Computed values

Crystal, Symmetry, Case, experimental value, Method, Remark, Result
Rb2TeCl2Br4, "I4/m, No. 87", -, -, rMS-RPBEl, -, theoretical largest eigenvalue gap in the neighborhood of the Fermi level 2.144 eV; theoretical gap between the highest occupied and lowest unoccupied levels 2.144 eV
MgNiO2, "Pmmm, No. 47", -, -, LDA, -, theoretical largest eigenvalue gap in the neighborhood of the Fermi level 0.632 eV; theoretical gap between the highest occupied and lowest unoccupied levels 0.632 eV
KRbMnF5, "Pmmm, No. 47", -, -, LDA+U, doubtful, CBM effective mass 3.35 m0
Mg4Pd2Ag3, P-3m1, "(10-10) surface, 15.6 Å film", -, r²SCAN, -, work function Φ 4.0 eV
CeIrAlH2, "P63/mmc, No. 194", "point defect V_H^{0}, 30-atom host supercell", -, HSE06, doubtful, total spin magnetic moment of the cell 6.18 Bohr magnetons
ZrCoPt2, "I4/mmm, No. 139", -, -, SevenNet-l3i5 (machine-learned potential), -, lowest zone-centre optic mode frequency (negative when imaginary) 100.5 cm-1
Hf3Zn2(101) surface, "P4/mmm, No. 123", 9.5 Å thick film, -, WC, -, theoretical band gap Eg 0.0 eV
Ga4TeSeS2, "Pm, No. 6", -, -, mTASK, -, directional harmonic mean hole mass ⟨1/mh*⟩⁻¹ 0.554 m0
tantalum dioxide (TaO2), "P21/c, No. 14", "(001) face, 7.6 Å thick film", -, PBEsol, -, work function Φ 4.4 eV
Pt8Au, "I4/mmm, No. 139", "point defect Pd_Pt (next to 1 Au and 11 Pt), on 1 of 24 sublattice sites", -, BEEF-vdW, -, average DOS within approximately ±0.4 eV of the Fermi level 1.497 states/eV per atom
lead(II) oxide (PbO), "I4/m, No. 87", "point defect Li_Pb, on 1 of 12 sublattice sites", -, HSE06, doubtful: it includes the strain energy of another functional's geometry, substitutional energy 0.0 eV
NbMo2(001) surface, "I4/mmm, No. 139", 14.3 Å thick film, -, PBEsol, -, average DOS within approximately ±0.2 eV of the Fermi level 1.139 states/eV per atom
TaMoReS6, "Cm, No. 8", "atomically thin sheet, layer number N = 1", -, BEEF-vdW, -, ΔEf -0.8 eV/atom
TiCoAl, "I4mm, No. 107", "point defect V_Co^{0}, 27 atoms per supercell, pure elements as reference", -, PBEsol, -, defect formation enthalpy ΔHf 1.5 eV
hafnon (hafnium silicate), -, "point defect W_Si, on 1 of 8 sublattice sites", -, r2SCAN+rVV10, -, total spin magnetic moment of the cell 2 Bohr magnetons; maximum local spin moment 0.826 Bohr magnetons
SrAu2Sn2, "P21/m, No. 11", -, -, PET-OMat-S (machine-learned potential), -, ΔEf -0.6 eV/atom
NbSe2Cl2, P-1, -, -, LDA, -, theoretical band gap Eg 1.0 eV
Mg2Zn2S3Te(010) surface, "Cm, No. 8", 4.0 Å thick film, -, HSE06, -, theoretical lowest direct bandgap 4.043 eV
Ta4WTe10, "Cm, No. 8", "point defect V_Te^{0} (site 2 of 10), 45 atoms per supercell, pure elements as reference", -, MACE-MPA-0 (machine-learned potential), doubtful: it includes the strain energy of another functional's geometry, defect formation enthalpy ΔHf 1.6 eV
fluorite neptunium dioxide(110) surface, -, 7.5 Å thick film, -, HISS, -, maximum local spin moment 2.616 Bohr magnetons
strontium metavanadate (SrV2O6), "C2/m, No. 12", -, -, HISS+SOC, -, theoretical lowest direct bandgap 4.831 eV; directional harmonic mean hole mass ⟨1/mh*⟩⁻¹ 1.637 m0
IrCo3Si2, "Pmc21, No. 26", -, -, LDA, -, average DOS within approximately ±0.4 eV of the Fermi level 0.972 states/eV per atom; DOS spin polarization near EF -8.44 %; maximum local spin moment 0.470 Bohr magnetons
Zr2Pt3S5Se5, P3m1, "neutral Se vacancy (site 5 of 5), 45-atom cell, from the pure elements", -, r2SCAN+D3(BJ), -, defect formation enthalpy ΔHf 3.4 eV
tetra-auricupride (AuCu), -, -, "a = 2.8, c = 3.67 Å (X-ray diffraction)", r²SCAN, -, lattice constant a 2.872 Å; c lattice constant 3.529 Å